Simulation summary

Calculations on Ir2PtPdSi4 (Pm) (+0.8% biaxial strain in the (001) plane) with PET-MAD-S 1.6 (machine-learned potential) yield a volume per atom of 14.7 Å³/atom.

With PBE+U, we obtain for Na3PdNiO4 (Cmcm) an enthalpy of formation of -1.33 eV atom⁻¹.

With GW (G0W0 from PBE), we obtain for Y2GeSiO7 (Cm) a calculated bandgap energy of 6.52 eV.

Calculations on Ga<sub>2</sub>AlN<sub>3</sub> (No. 156) with DFT-PBE yield a calculated bandgap energy of 2.61 eV. Experimentally, Ga2AlN3 (alloy, P63mc) has a band gap of 4.09 eV (film, photoluminescence peak).

Calculations on CaZrP<sub>2</sub> (No. 166) with BLYP yield a min. optical phonon freq. at Γ (imag. as negative) of 120.7 1/cm.

With DFT-PBEsol, we obtain for ordered PbZr<sub>0.5</sub>Ti<sub>0.5</sub>O<sub>3</sub> (No. 107) ([001] axis strained by +2.4%, remaining dimensions unchanged) an E(ε) − E(0) of 2.137 meV per atom and an axial stress under uniaxial loading (tensile positive) of 2.332 GPa.

Calculations on SnSi2Ge3 (C222) with DFT-PBE yield an effective mass of electrons of 0.14 m0.

Calculations on ScNbGa<sub>2</sub>Sb<sub>2</sub> (No. 38) (biaxial ε<sub>∥</sub> = +2.4%, (001) plane) with PET-MAD-S 1.6 (machine-learned potential) yield a volume per atom of 20.4 Å³/atom.

With DFT-r2SCAN, we obtain for rock-salt SnP (Fm-3m) a bulk modulus of 81 GPa.

Calculations on AlB<sub>2</sub>As<sub>3</sub> (No. 156) with rVV10 (remark: doubtful: the average over energy may be far from the value at the Fermi level itself, and can even change the other way) yield an electronic DOS in a window of about ±0.4 eV centered on the Fermi energy of 0.234 states/eV per atom.

With DFT-PBE, we obtain for a two-dimensional (2D) nanosheet of VReSe<sub>2</sub>S<sub>2</sub> an a of 3.199 Å, a unit-cell parameter b of 5.550 Å, an average nearest-neighbor distance of 2.398 Å, a thickness excluding van der Waals radii of 3.375 Å, a distance from sulfur to the closest atom in its first coordination shell of 2.341 Å and a d<sub>max</sub> from S to its first coordination shell of 2.381 Å.

Calculations on titanium orthosilicate (No. 65) (biaxial ε<sub>∥</sub> = +0.75%, (001) plane) with HSEsol yield a calculated bandgap energy of 2.58 eV.